Task: estimate the HSE06 result for TaRh3 (space group P63/mmc).
Answer: volume per atom 14.2 Å3/atom
When TaRh3 (Pm-3m) is measured, the volume is 14.38 Å³/atom (diffraction).

Q: What does r2SCAN+rVV10 give for NiSiO3 (space group R-3) (keeping the NiGeO3 lattice)?
A: The magnetization M is 0.40 μ_B/atom.

Q: What does PBEsol+DMFT give for TaNbGe (space group Fmmm)?
A: The highest long-lived on-site d-electron moment in the paramagnetic (PM) phase is 0.081 Bohr magnetons, the largest instantaneous d-electron local moment is 1.731 Bohr magnetons and the quasiparticle mass enhancement factor m*/mb is 1.058.

Q: What does SevenNet-l3i5+D3(BJ) (machine-learned potential) give for BaSn2N2 (space group R-3m)?
A: The bulk modulus is 67 GPa.

Q: What does vdW-DF2 give for Li5VO5 (space group C2/m)?
A: The lowest zone-centre optic mode frequency (negative when imaginary) is -402.8 cm⁻¹.

Task: estimate the PBEsol result for Na2ZnO2 (space group I4/mmm).
Answer: calculated minimum direct band gap 1.856 eV

Q: What does r²SCAN give for Ag2ZnSnS3Te (space group Cm) (remark: doubtful)?
A: The hole effective mass (harmonic mean over directions) is 0.260 m_e.

Task: estimate the evGW0@r2SCAN result for Na3HF2 (space group Immm) (-1.6% uniaxial strain along [001]).
Answer: calculated E_gap 8.88 eV

Task: estimate the r²SCAN result for CuPdP (space group P4/nmm).
Answer: density of states within about 0.2 eV of the Fermi energy 0.531 states/eV per atom, isotropically averaged Drude plasma energy 5.665 eV, intraband plasma frequency ωp (E ∥ ab) 5.905 eV, c-axis unscreened plasma energy 5.152 eV, ⟨ρλ⟩ (orientational average) 9.158 10⁻¹⁶ Ω m² and product of resistivity and electron mean free path in the ab plane 8.436 10⁻¹⁶ Ω m²

Task: estimate the PBEsol+D3(BJ) result for PNO2F6 (space group C2/m).
Answer: calculated minimum direct band gap 2.941 eV

Q: What does TASK give for RbBeCl3 (space group Cmc21)?
A: The CBM effective mass is 0.50 m_e.

Q: What does SOGGA11 give for Co3CuN (space group Pm-3m)?
A: The bulk modulus is 205 GPa.

Q: What does HSE06 give for NaK3S2 (space group P-4m2)?
A: The calculated minimum direct band gap is 3.328 eV.

Q: What does vdW-DF2 give for HfPtPd2 (space group P4/mmm)?
A: The lowest zone-centre optic mode frequency (negative when imaginary) is 80.09 cm⁻¹.

Task: estimate the PET-OMat-S (machine-learned potential) result for Mg2SiS4 (space group Fd-3m).
Answer: formation energy -1.00 eV atom⁻¹

Task: estimate the PBEsol result for Na6H4IBr (space group C2/m).
Answer: lowest zone-centre optic mode frequency (negative when imaginary) 53.12 cm⁻¹, ε∞ (isotropic average) 3.380 and n_avg (long-wavelength limit, mean over directions) 1.838